Simulation summary

Q: What does PBEsol give for ellisite (Tl3AsS3) [R3m]?
A: The average volume per atom is 25.6 Å³/atom.
In experiments on Tl3AsS3 (R3m), the volume is 26.41 Å³/atom (diffraction).